PET-OMat-S (machine-learned potential) predicts that a neutral hydrogen vacancy defect (Vac_H) in a sheet of LaHI2 (64-atom cell, from the pure elements) has a formation enthalpy of 0.6 eV. HSE predicts that a copper dopant on a gold site (Cu_Au) in BaYAu2 (space group P4/mmm) (1 in 16) has an electronic density of states near the Fermi level (within about 0.4 eV) of 0.668 states/eV per atom. r²SCAN-L predicts that WCo4Rh4 (space group Cm) has a calculated bandgap of 0.0 eV. Experimentally, KPrS2 (R-3m) has a volume of 27.77 Å³/atom (302 K, diffraction). GGA-PBEsol predicts that KPrS2 (space group R-3m) has an atomic volume of 27 Å³/atom.